PET-OMAD-S (machine-learned potential) gives Nb2RuAl3 in R-3m, no. 166 an atomic volume of 15 Å³/atom.

BLYP predicts that CdZnS2 in I-42d has an atomic volume of 25 Å³/atom.

r2SCAN+D3(BJ) predicts that PtTe in R-3m, no. 166 has an atomic volume of 23 Å³/atom. Measurements on it find a volume of 22.65 Å³/atom (diffraction).

Stillinger-Weber (force field) predicts that Cd2ZnSe3 in Imm2, no. 44 has an atomic volume of 26 Å³/atom.

MACE-MPA-0 (machine-learned potential) gives Ag2Ga2TeSe3 in C2, no. 5 an atomic volume of 27 Å³/atom.

r²SCAN predicts that Ta3Mo3Sb2 in R32 has an atomic volume of 17 Å³/atom.

PET-OMAD-S (machine-learned potential) predicts that ScAgO2 in P63/mmc, no. 194 (under 8 GPa pressure) has an atomic volume of 13 Å³/atom.

GGA-PBEsol predicts that VHfCN in P4/nmm, no. 129 has an atomic volume of 10 Å³/atom.